DFT results

We ran WC on HgTe (mercury(II) telluride) (F-43m) (+2.4% (001) biaxial strain) and found that its volume is 35 Å³/atom. As measured, unstrained HgTe (F-43m) has a volume of 33.70 Å³/atom (diffraction).
We ran r2SCAN on intermetallic La2AgPt5Al4 (Cmmm) and found that its volume is 18 Å³/atom.